crystal	space group	measured	method	calculated energy band gap [eV]
NaInSnTe4	I-4	-	hybrid DFT (HSE06)	1.86
HgInF4	P-1	-	hybrid DFT (HSE06)	3.84
Rb(AsF3)(BF4)	R3	-	DD-r2SCANH with spin-orbit coupling	11.54
BaPdH2	P4/mmm	-	DFT (r2SCAN)	0.00
cubic perovskite AgZnF3	-	-	hybrid DFT (HSE06)	3.82
YPtBi	F-43m	-	DFT (r2SCAN)	0.00
MgSnP2	Pmc21	-	hybrid DFT (HSE06)	1.48
chalcopyrite ZnSiAs2	-	band gap 1.7 eV (chalcopyrite, 298 K)	DD-RSH-CAM with spin-orbit coupling	1.70
CdS	P3m1	CdS (wurtzite, P63mc): band gap 2.5 eV (bulk)	optB86b-vdW	0.70
YAlBr6	R3	-	hybrid DFT (HSE06)	4.68
ThNi2H2	P6/mmm	-	DFT (r2SCAN)	0.00
AgBiS2	R-3m	AgBiS2 (alloy, Fm-3m): band gap 0.98 eV (295 K, UV-Vis-NIR absorption)	hybrid DFT (HSE06)	1.09
AcRu2In2B	P3	-	DFT (r2SCAN)	0.00
HgHCO3	P21/c	-	HSE06+D3	4.64
AuRhS2	R-3m	-	DFT (r2SCAN)	0.92
Bi4Re2O13	Pc	-	DD-r2SCANH with spin-orbit coupling	4.62
AgScS2	R3m	-	QSGW	2.80
Na2MgSnTe4	I-42m	-	G0W0 with spin-orbit coupling	2.02
Ca2PI	R-3m	-	hybrid DFT (HSE06)	2.41
K2LiAlH3F3	R3m	-	DFT (r2SCAN)	5.28
PtCuBe2	Fm-3m	-	DFT (PBE)	0.00
HgF2	Pnma	-	hybrid DFT (HSE06)	2.66
CaB6N6Cl2	P3	-	hybrid DFT (HSE06)	4.83
Li11Si6As5Te22	C2	-	r2SCAN+rVV10	1.27
CsBi2ClF6	Imm2	-	DD-RSH-CAM with spin-orbit coupling	6.53
Na2CuP	Cmcm	-	hybrid DFT (HSE06)	1.32
KCdSb	P63/mmc	-	hybrid DFT (HSE06)	0.76
Na2BaTi2N4	I41/acd	-	hybrid DFT (HSE06)	2.80
KLi2NbS4	I-42m	-	hybrid DFT (HSE06)	3.03
MgPdF6	R-3	-	hybrid DFT (HSE06)	4.22
Zn2P2Se6	C2/m	-	HSE06+D3	2.30
NH4(Cl2)2Cl	I-42m	-	hybrid DFT (HSE06)	3.75